Crystal & Space group & Case & Theory & Remark & Theoretical Eg [eV] & experiment \\
\hline
Sn(NH3)Br2 & Cm & - & HSE06 hybrid DFT & - & 3.44 & - \\
RbBa4Sb3O & I4/mcm & - & G0W0 with spin-orbit coupling & - & 1.93 & - \\
AgAlO2 & I-42d & - & HSE06 hybrid DFT & - & 2.32 & AgAlO2 (Pna21): band gap 2.95 eV (powder) \\
Sr2Mg15Hg2 & R-3m & - & r2SCAN meta-GGA & - & 0.00 & - \\
NaAuSe & Cmcm & start: r²SCAN & GW (G0W0 from r²SCAN) & - & 3.00 & - \\
brannerite-type MgV2O6 & C2/m & - & G0W0 with spin-orbit coupling & - & 4.34 & - \\
NaPb2IO6 & Fm-3m & - & HSE06 hybrid DFT & - & 4.28 & - \\
Cs2AuF & Pmmm & - & G0W0 with spin-orbit coupling & - & 3.33 & - \\
Nd2TiO2Se3 & C2221 & - & HSE06 hybrid DFT & 4f levels left out & 1.13 & - \\
rhombohedral LaWN3 & - & - & r2SCAN meta-GGA & - & 1.47 & band gap 1.2 eV (powder) \\
RbAsF6 & R-3 & start: r²SCAN & GW (G0W0 from r²SCAN) & - & 11.33 & - \\
HgAl2Te4 & I-4 & - & DD-r²SCANH with spin-orbit coupling & - & 1.84 & - \\
Li2Cd3SiSb4 & I-42m & - & r2SCAN meta-GGA & - & 0.53 & - \\
PdSeS & Pca21 & - & HSE06 hybrid DFT & - & 1.16 & PdSeS (alloy, Pbca): band gap 0.65 eV \\
Cu2MgSiTe4 & P-42m & - & HSE06 hybrid DFT & - & 0.38 & - \\
RbAu & P-1 & - & HSE06 hybrid DFT & - & 0.00 & - \\